{"formula": "MnFe2Co3", "sg": "P4/mmm", "xc": "PBE", "remark": "doubtful", "net magnetic moment [μB per atom]": 1.35}
{"formula": "ordered Na₀.₆Li₀.₄F", "sg": "R3̄m", "case": "ε_[0001] = +4.5%, uniaxial", "xc": "WC", "mean electron effective mass [electron masses]": 0.67}
{"formula": "Ru₆Ir", "sg": "P3̄m1", "xc": "SevenNet-0 (machine-learned potential)", "lowest optical phonon at the zone centre (negative if imaginary) [cm⁻¹]": 16.98}
{"formula": "ScFe₆Al₆", "sg": "Immm", "xc": "PBE", "largest spin moment on one atom [μB]": 1.820}
{"formula": "Nb", "sg": "Im3̄m", "xc": "PBEsol", "elastic constant C44 [GPa]": 17.33, "Poisson's ratio (Hill average)": 0.426, "longitudinal speed of sound in a polycrystal [km/s]": 5.085, "transverse speed of sound in a polycrystal [km/s]": 1.820, "elastic Debye temperature [K]": 236.2, "observed": "C44 = 28.7 GPa (single crystal, 300 K), Poisson's ratio = 0.39 (bcc), longitudinal speed of sound = 5100 m/s (bcc, 293 K), transverse speed of sound = 2.1 km/s (polycrystal, 293 K), Debye temperature = 275 K (compiled low-temperature limit)"}
{"formula": "LiAlTe₂", "sg": "R3̄m", "xc": "PET-OMat-S (machine-learned potential)", "elastic constant C44 [GPa]": 14.93, "Poisson's ratio (Hill average)": 0.254, "longitudinal speed of sound in a polycrystal [km/s]": 3.567, "transverse speed of sound in a polycrystal [km/s]": 2.050, "elastic Debye temperature [K]": 232.5}
{"formula": "Bi₂RuFeO₆", "sg": "R3", "case": "ε_[0001] = +1.6%, uniaxial", "xc": "CHGNet 0.3.0 (machine-learned potential)", "volume [Å³ per atom]": 13.2}
{"formula": "ordered Ti₀.₇₅Zr₀.₂₅O₂", "sg": "I4̄2m", "xc": "MACE-MPA-0 (machine-learned potential)", "volume [Å³ per atom]": 10.8}
{"formula": "In₃GaAl₂As₆", "sg": "P3m1", "xc": "PBEsol", "volume [Å³ per atom]": 25.5}
{"formula": "Hf₃SnO₈", "sg": "Immm", "xc": "r2SCAN+D3(BJ)", "theoretical smallest direct gap [eV]": 3.450}
{"formula": "ordered Ga₀.₅Al₀.₅P₀.₅Sb₀.₅", "sg": "Pmm2", "case": "-1% equibiaxial strain in (010)", "xc": "PBEsol", "energy relative to the unstrained cell [meV/atom]": 2.077, "mean in-plane stress, positive in tension [GPa]": -1.382}
{"formula": "NiPd", "sg": "P4mm", "xc": "LDA", "density of states within about 0.4 eV of the Fermi level [states/eV per atom]": 1.547, "spin polarisation near the Fermi level [%]": -48.70, "largest spin moment on one atom [μB]": 0.757}